DD-RSH-CAM+SOC gives Ba2GaNbO6 in Fm-3m a computed band-gap energy of 6.0 eV.

AM05 gives WAlO4 in Cmmm, #65 a computed band-gap energy of 0.0 eV.

EV93 predicts that NbPt2Cu in Pmmm, #47 (on the lattice of WPt2Cu) has a computed band-gap energy of 0.0 eV.

DD-r²SCANH predicts that SrCa2O3 in Immm, #71 has a computed band-gap energy of 5.5 eV.

RS-DDH gives weberite strontium pyroantimonate (-1.6% biaxial strain in the (001) plane) a computed band-gap energy of 4.5 eV. In experiments on unstrained Sr2Sb2O7 (orthorhombic, Imma), the band gap is 4.3 eV (powder, UV-vis diffuse reflectance).

r²SCAN+SOC gives Sc3InAlN5 in Imm2, #44 a computed band-gap energy of 1.5 eV.

MS-B86bl gives ZnCuAg4 in C2/m, #12 a computed band-gap energy of 0.0 eV.

HISS gives AgSr2LaSe4 in P2/m, #10 (on the lattice of NaSr2LaSe4) a computed band-gap energy of 2.2 eV.

HSE06 gives Pd3Cd in Pmm2, #25 a computed band-gap energy of 0.0 eV.

r²SCANh gives LiFeF4 in Cmmm (+1.6% uniaxial strain along [100]) a computed band-gap energy of 3.8 eV.

HSEsol predicts that Bi2Rh in C2/m, #12 has a computed band-gap energy of 0.0 eV. When Bi2Rh (phase not stated) is measured, the band gap is 0 eV (a metal, no gap).

HSE06 predicts that zinc blende aluminum antimonide (+1.6% biaxial strain in the (110) plane) has a computed band-gap energy of 1.6 eV. Measurements on unstrained AlSb (zincblende, F-43m) find a band gap of 1.6 eV (0 K).